DFT results

According to PET-OMAD-S (machine-learned potential), VWCO (P3m1, trigonal) (remark: without LO-TO splitting) has a maximum zone-center phonon frequency (no LO-TO splitting) of 778 cm⁻¹.

At the DFT (PBE) level, ordered Ta0.5Nb0.5C (R-3m, rhombohedral) shows a cell volume per atom of 11.2 Å³/atom.

According to PET-OMat-S (machine-learned potential), η2-AlCu (C2/m) (+2.4% biaxial strain in the (100) plane) has an energy relative to the unstrained structure of 10.24 meV per atom and an average in-plane stress (tensile positive) of 4.709 GPa.

According to PET-OMat-S (machine-learned potential), elpasolite Cs2NaBiF6 has a cell volume per atom of 20.3 Å³/atom. Experiment gives it a volume of 19.40 Å³/atom (diffraction).